Simulation summary

[DFT-r2SCAN] Ta3Ni (Pm-3n): lattice constant a = 5.065 angstrom
[N12] (110) Hf3RuZn2 surface (P4/mmm, No. 123), 4.6 Å slab: electron work function = 3.8 eV
[TM] YNi3Zn2 (Cmmm, No. 65): electronic DOS in a window of about ±0.4 eV centered on the Fermi energy = 0.626 states/eV per atom
[HLE17] monoclinic AgCNS: theoretical widest gap in the density of states around E_F = 3.393 eV, theoretical gap between the highest occupied and lowest unoccupied levels = 3.393 eV; vs observed: AgCNS (C2/c): band gap 3.4 eV (powder, nanostructure, diffuse reflectance)
[DFT-HSE06] RbLiZnO2 (C2/m): atomic volume = 14 Å³ per atom
[DFT-r2SCAN] Ba2Au4Zn3Ga (P-4m2, No. 115), neutral Au-site vacancy (V_Au) (site 1 of 3), 30 atoms per supercell, pure elements as reference: defect formation enthalpy ΔH_f = 1.0 eV
[DFT (LDA)] MoV4SSe9 (R3m, No. 160): electronic DOS in a window of about ±0.4 eV centered on the Fermi energy = 0.395 states/eV per atom, electron spin polarization in an energy window around E_F = -24.46 %, maximum atom-resolved spin moment = 1.115 μ_B
[optPBE-vdW] SrPdSi3 (I4mm, No. 107) (remark: doubtful: it includes the strain energy of another functional's geometry): enthalpy of formation = -0.5 eV atom⁻¹
[DFT-r2SCAN] Sc6As3SeS2 (C2/m, No. 12), neutral Sc antisite on the As site (Sc_As) (site 2 of 2), 36 atoms per supercell, pure elements as reference: defect formation enthalpy ΔH_f = 5.9 eV
[DFT-HSE06] PdBi2MnO6 (R3, No. 146), substitutional Cr on the Mn site (Cr_Mn), site fraction 1/4 (remark: not the ground state): maximum atom-resolved spin moment = 3.459 μ_B
[DFT-HSE06] Ag6Ga4Al2Se9S3 (P1): theoretical bandgap = 1.9 eV
[HSEsol] Hf3Zn3N (Fd-3m, No. 227), substitutional Se on the N site (Se_N), site fraction 1/4: electronic DOS in a window of about ±0.4 eV centered on the Fermi energy = 0.449 states/eV per atom
[BEEF-vdW] La5AuSn2 (Pbam, No. 55), substitutional Ge on the Sn site (Ge_Sn), site fraction 1/8 (remark: doubtful: it includes the strain energy of another functional's geometry): substitutional energy = 0.1 eV
[SevenNet-0 (machine-learned potential)] ScZr2N3 (P-3m1), (10-10) surface, 8.3 Å film: surface energy σ = 2.5 J m-2
[DFT-r2SCAN] In4Al3P6As (P1, No. 1), neutral In-site vacancy (V_In) (site 1 of 4), periodic cell with 28 atoms: avg. 1NN radial relaxation around the defect (+ outward, − inward) = -0.447 angstrom, greatest distance moved by any host atom = 0.795 angstrom
[DFT-HSE06] rock salt YSe, substitutional Te on the Se site (Te_Se), site fraction 1/27: electronic DOS in a window of about ±0.4 eV centered on the Fermi energy = 0.398 states/eV per atom
[DFT-r2SCAN] (100) HfPt2Cu surface (I4/mmm, No. 139), 5.9 Å slab: electronic DOS in a window of about ±0.2 eV centered on the Fermi energy = 0.825 states/eV per atom
[PET-OMat-S (machine-learned potential)] CsCdVCl6 (P312, No. 149), neutral H interstitial (H_i), 27 atoms per supercell, pure elements as reference: defect formation enthalpy ΔH_f = 0.8 eV
[DFT-r2SCAN] Y2Sc3InN6 (P3m1, No. 156), substitutional P on the N site (P_N) (site 2 of 6), site fraction 1/18: lattice constant a = 3.350 angstrom, cell parameter along the c axis = 16.21 angstrom, average nearest-neighbor distance at the 6-coordinate dopant site = 2.499 angstrom, relative change in volume per atom = 3.265 %
[DFT-r2SCAN] Sc8As3Te4S (R-3m, No. 166), neutral H interstitial (H_i), periodic cell with 32 atoms: electronic DOS in a window of about ±0.4 eV centered on the Fermi energy = 0.433 states/eV per atom
[HISS] La3NbO7 (Cmcm, No. 63): theoretical widest gap in the density of states around E_F = 5.234 eV, theoretical gap between the highest occupied and lowest unoccupied levels = 5.234 eV; vs observed: La3NbO7 (phase not stated): band gap 3.9 eV (powder)
[DFT-r2SCAN] Zr4InC2Se (P-6m2, No. 187): lattice constant a = 3.422 angstrom, cell parameter along the c axis = 13.79 angstrom
[r2SCAN+D3(BJ)] Zn2SiF8 (C2/m), (100) surface, 8.7 Å film: surface energy σ = 0.7 J m-2
[DFT-r2SCAN] Ni3O4 (Cmmm, No. 65), neutral O-site vacancy (V_O) (5-fold site), periodic cell with 28 atoms: electronic DOS in a window of about ±0.4 eV centered on the Fermi energy = 0.277 states/eV per atom, electron spin polarization in an energy window around E_F = 10.30 %, total magnetization of the cell = 15.66 μ_B, maximum atom-resolved spin moment = 1.691 μ_B